First-principles data

Q: What does optB88-vdW give for nickel monogermanide (Pmmn)?
A: The density of states within about 0.2 eV of the Fermi level is 0.373 states/eV per atom and the mean Fermi velocity is 4.763 10⁵ m/s.

Q: What does PBEsol give for VIr2Zn (P4/mmm)?
A: The lowest optical phonon at the zone centre (negative if imaginary) is 88.30 cm⁻¹.

Q: What does r2SCAN give for In2Al2N3Sb (C2)?
A: The density is 5.714 g/cm³, the mean distance to the nearest neighbour is 2.072 Å, the lattice constant a is 10.52 Å, the lattice constant b is 5.203 Å, the lattice constant c is 5.276 Å and the β of the conventional cell is 115.7 °.

Q: What does r2SCAN give for InGaAl₃N₅ (indium gallium aluminum nitride) (R3m) (remark: without LO-TO splitting)?
A: The highest zone-center phonon frequency is 852 cm-1.

Q: What does r2SCAN give for CaBi₂ZrO₆ (calcium bismuth zirconium oxide) (R-3)?
A: The volume is 15.3 Å³/atom.

Task: estimate the r2SCAN result for Pd₂B (palladium boride) (C2/m) (at the lattice parameters of Ni₂B).
Answer: density of states within about 0.2 eV of the Fermi level 0.216 states/eV per atom, Drude plasma energy (mean over directions) 6.434 eV and resistivity times mean free path, ρλ (mean over directions) 10.09 10⁻¹⁶ Ω m²

Task: estimate the HSE06 result for trilithium nitride (Pm-3m) (-1% axial strain in the [001] direction).
Answer: theoretical smallest direct gap 2.554 eV

Task: estimate the PET-OMat-S (machine-learned potential) result for ScAl₂N₃ (scandium aluminum nitride) (I-4m2) (-2.25% axial strain in the [100] direction).
Answer: energy relative to the unstrained cell 4.859 meV/atom and uniaxial stress, positive in tension -5.878 GPa

Task: estimate the N12-SX result for ordered Si₀.₅Ge₀.₅O₂ (Pnc2).
Answer: theoretical band gap 5.90 eV

Task: estimate the DD-r2SCANH result for silicon(IV) oxide (P2₁/c) (-1.5% biaxial strain parallel to (100)).
Answer: theoretical smallest direct gap 10.48 eV
In experiments on unstrained SiO2 (P42/mnm), the optical gap is 8.75 eV (single crystal, 290 K, optical absorption threshold).

Task: estimate the PBEsol result for beta-HfMo2O8 (C2/c) (+2% biaxial strain in the (001) plane, other dimensions held).
Answer: energy relative to the unstrained cell 7.858 meV/atom and mean in-plane stress, positive in tension 4.682 GPa

Q: What does r2SCAN give for ZnBi2SnO6 (R3)?
A: The static dielectric constant is 33.1.

Task: estimate the GAM result for Sr2OPo (P4/nmm) (remark: without LO-TO splitting).
Answer: highest zone-center phonon frequency 364 cm-1

Q: What does rSCAN give for Li3BiSe3S (Cm) (remark: doubtful: it includes the strain energy of another functional's geometry)?
A: The formation energy is -0.82 eV/atom.

Q: What does SevenNet-l3i5 (machine-learned potential) give for GaB3Sb4 (Pmm2)?
A: The volume is 20.6 Å³/atom.

Q: What does DD-r2SCANH give for K₂TaNbO₆ (potassium tantalum niobium oxide) (R3)?
A: The theoretical band gap is 7.13 eV.
As measured, KTa0.5Nb0.5O3 (alloy) has a band gap of 3.6 eV.